Simulation summary

zirconium silicate (space group No. 3); DFT-PBE (remark: doubtful); directional harmonic mean hole mass ⟨1/mh*⟩⁻¹ 2.905 m0
W4Se7S (space group No. 160), sheet, 2L; DFT (LDA); directional harmonic mean hole mass ⟨1/mh*⟩⁻¹ 1.163 m0
LaGe2TaO8 (space group No. 119); DFT-PBE (remark: doubtful); directional harmonic mean hole mass ⟨1/mh*⟩⁻¹ 0.842 m0
Sn2S3Se (space group C2/m); r2SCAN+D3(BJ); directional harmonic mean hole mass ⟨1/mh*⟩⁻¹ 0.470 m0
Ge3N2O3 (space group Cmcm); DFT-PBE (remark: doubtful); directional harmonic mean hole mass ⟨1/mh*⟩⁻¹ 0.797 m0
Ba2SrTi3O9 (space group No. 65); DFT-r2SCAN (remark: doubtful); directional harmonic mean hole mass ⟨1/mh*⟩⁻¹ 1.181 m0
β-GaS (space group P63/mmc), sheet, 1 layer; revPBE+D3(BJ) (remark: doubtful); directional harmonic mean hole mass ⟨1/mh*⟩⁻¹ 4.009 m0
W2S3Se (space group No. 8); r2SCAN+rVV10; directional harmonic mean hole mass ⟨1/mh*⟩⁻¹ 0.642 m0
Na4Li2MnCl8 (space group No. 139); DFT-PBE (remark: doubtful); directional harmonic mean hole mass ⟨1/mh*⟩⁻¹ 3.482 m0
Li2AsPSe4 (space group No. 1); PW91; directional harmonic mean hole mass ⟨1/mh*⟩⁻¹ 0.541 m0; E_mix (ref. LiAsSe2 and LiPSe2, both Cc) 1.081 meV atom⁻¹
Ge4SnSiN8 (space group Pm); DFT-r2SCAN (remark: doubtful); directional harmonic mean hole mass ⟨1/mh*⟩⁻¹ 4.707 m0
Al2In2P2AsSb (space group No. 6); DFT-r2SCAN; directional harmonic mean hole mass ⟨1/mh*⟩⁻¹ 0.194 m0; highest zone-center phonon frequency of the computed cell 403.6 cm^-1; E_mix (ref. In4P2AsSb and Al4P2AsSb, both Pm) 15.01 meV atom⁻¹
YInV2O8 (space group No. 82); DFT-PBEsol; directional harmonic mean hole mass ⟨1/mh*⟩⁻¹ 2.240 m0; VRH shear modulus G 49.45 GPa; Young's modulus (Voigt–Reuss–Hill average) 134.2 GPa; highest zone-center phonon frequency of the computed cell 817.9 cm^-1; E_mix (ref. YVO4 and InVO4, both I41/a) 5.923 meV atom⁻¹; ν_VRH 0.357
Ga3PAsSb (space group No. 8); DFT-PBEsol; directional harmonic mean hole mass ⟨1/mh*⟩⁻¹ 0.074 m0; VRH shear modulus G 41.03 GPa; Young's modulus (Voigt–Reuss–Hill average) 102.2 GPa
K2PdBrCl3 (space group No. 38); rSCAN (remark: doubtful); directional harmonic mean hole mass ⟨1/mh*⟩⁻¹ 3.429 m0
Bi2Sb2S3Te3 (space group C2/m), sheet, 2 layers; revTPSS; directional harmonic mean hole mass ⟨1/mh*⟩⁻¹ 0.568 m0
Mg2ZnCl6 (space group No. 12); DFT (LDA); directional harmonic mean hole mass ⟨1/mh*⟩⁻¹ 1.256 m0
Ge5SiP6 (space group No. 8); PBE+D3 (remark: doubtful: the gap is so narrow that the bands may be inverted); directional harmonic mean hole mass ⟨1/mh*⟩⁻¹ 0.257 m0
α-cesium lead bromide; PBE+D3(BJ); directional harmonic mean hole mass ⟨1/mh*⟩⁻¹ 0.161 m0 [observed: CsPbBr3 (Pnma): hole mass = 0.24 m_e (single crystal, angle-resolved photoelectron spectroscopy)]
Ba2SrSn3O9 (space group No. 164); DFT-r2SCAN (remark: doubtful); directional harmonic mean hole mass ⟨1/mh*⟩⁻¹ 1.030 m0
HfZrS2Se2 (space group No. 10); GLLB-SC; directional harmonic mean hole mass ⟨1/mh*⟩⁻¹ 0.533 m0
SnPb3Te4 (space group No. 221); r2SCAN+rVV10 (remark: doubtful: the gap is so narrow that the bands may be inverted); directional harmonic mean hole mass ⟨1/mh*⟩⁻¹ 0.030 m0
InGa2Al3P6 (space group No. 8); revPBE; directional harmonic mean hole mass ⟨1/mh*⟩⁻¹ 0.286 m0
Al6As2PSb3 (space group No. 8); DFT-PBE; directional harmonic mean hole mass ⟨1/mh*⟩⁻¹ 0.198 m0; VRH shear modulus G 34.00 GPa; Young's modulus (Voigt–Reuss–Hill average) 85.28 GPa; highest zone-center phonon frequency of the computed cell 385.5 cm^-1; E_mix (ref. Al2AsSb and Al2PSb, both R3m) -0.445 meV atom⁻¹; ν_VRH 0.254
BiSbSeTe2 (space group No. 10), sheet, 1 layer thick; PBE+D3(BJ); directional harmonic mean hole mass ⟨1/mh*⟩⁻¹ 0.250 m0
YLuO3 (space group No. 161); DFT-PBEsol (remark: doubtful); directional harmonic mean hole mass ⟨1/mh*⟩⁻¹ 1.835 m0
InGaSSe (space group No. 160); DFT (LDA); directional harmonic mean hole mass ⟨1/mh*⟩⁻¹ 0.169 m0
Hf3ZrS5Se3 (space group No. 6); PBE+D3(BJ); directional harmonic mean hole mass ⟨1/mh*⟩⁻¹ 0.368 m0
Ti2Pt2GeSi (space group No. 160); DFT-PBEsol; directional harmonic mean hole mass ⟨1/mh*⟩⁻¹ 0.706 m0; VRH shear modulus G 68.60 GPa; Young's modulus (Voigt–Reuss–Hill average) 181.9 GPa; elastic modulus C11 278.9 GPa; elastic modulus C12 128.4 GPa
Sn2Ge4Se3Te3 (space group No. 8); DFT-PBE (remark: doubtful: the gap is so narrow that the bands may be inverted); directional harmonic mean hole mass ⟨1/mh*⟩⁻¹ 0.086 m0
AlInGa6P4As4 (space group No. 1); DFT-PBEsol; directional harmonic mean hole mass ⟨1/mh*⟩⁻¹ 0.141 m0; E_mix (ref. InGa3P2As2 and AlGa3P2As2, both Cm) 1.069 meV atom⁻¹
Cs4F2ICl (space group No. 83); DFT-PBEsol (remark: doubtful); directional harmonic mean hole mass ⟨1/mh*⟩⁻¹ 0.831 m0